When HfSn3Zr4C2 (space group Fmmm) is calculated with mBEEF, the formation energy is 0.04 eV per atom.
We ran LDA on ZrAuGa (space group P6₃mc) and found that its formation energy is -0.72 eV per atom.
When CdGeTeO₆ (space group P312) is calculated with RPA@r2SCAN, the formation energy is -1.48 eV per atom.
We ran SCAN+rVV10 on Y₆Al₂N (space group Fm3̄m) and found that its formation energy is -0.66 eV per atom.
We ran GGA-PBEsol on Au₆In (space group C2/m) and found that its formation energy is -0.08 eV per atom.
We ran PBEsol+D3 on LiLaS2 (space group R-3m) and found that its formation energy is -2.02 eV per atom.
We ran vdW-DF3-opt2 on BeZn₄SeTe₄ (space group Imm2) and found that its formation energy is -0.43 eV per atom.
We ran GGA-PBEsol on SiC (silicon carbide) (space group P4̄m2) and found that its formation energy is 0.52 eV per atom. Measurements on SiC (cubic, beta, F-43m) find a formation enthalpy of -65.3 kJ/mol (298.15 K).
When YLa (space group P3̄m1) is calculated with r2SCAN+SOC, the formation energy is 0.02 eV per atom.
When ZnHfN₂ (space group R3̄m) is calculated with PET-MAD-S 1.6 (machine-learned potential), the formation energy is -1.14 eV per atom.
We ran r²SCAN on PNO (space group P32) and found that its formation energy is -1.26 eV per atom. In the lab, PNO (alloy, I-42d) shows a formation enthalpy of -371.7 kJ/mol (298 K, high-temperature solution calorimetry in sodium molybdate melt).
We ran HSE on Hf₃ZrCN₃ (space group Pmmm) (remark: doubtful: it includes the strain energy of another functional's geometry) and found that its formation energy is -1.75 eV per atom.
We ran r2SCAN+SOC on ZrSc₇As₄ (space group I4̄2m) and found that its formation energy is -1.11 eV per atom.
We ran PET-OMAD-S (machine-learned potential) on LuScN₂ (space group Cmmm) and found that its formation energy is -1.83 eV per atom.
When RuW2AlN4 (space group P3m1) is calculated with GGA-PBEsol, the formation energy is -0.33 eV per atom.
When AgTaW₂Mo₄ (space group P4/mmm) is calculated with GGA-PBEsol, the formation energy is 0.21 eV per atom.
We ran LDA on WV₂S₂Se₄ (space group Cm) (remark: doubtful: it includes the strain energy of another functional's geometry) and found that its formation energy is -0.79 eV per atom.
We ran vdW-DF on KMoCl₆ (space group R3̄) and found that its formation energy is -1.59 eV per atom.
We ran r²SCAN on NbTaWMo (space group Cmm2) and found that its formation energy is -0.07 eV per atom.
When KAuS₃ (space group C2/c) is calculated with r²SCAN, the formation energy is -0.55 eV per atom.
We ran GGA-PBEsol on Sn2SiGe3 (space group P3m1) and found that its formation energy is 0.08 eV per atom.
We ran PBEsol+SOC on MgSc₂Ag (space group Fm3̄m) and found that its formation energy is -0.13 eV per atom.
We ran LDA on Sr₂YScAg₄Zn₂ (space group C222) and found that its formation energy is -0.19 eV per atom.
When Sc₂AuAl₃ (space group Pmm2) is calculated with HSE (remark: doubtful: it includes the strain energy of another functional's geometry), the formation energy is -0.65 eV per atom.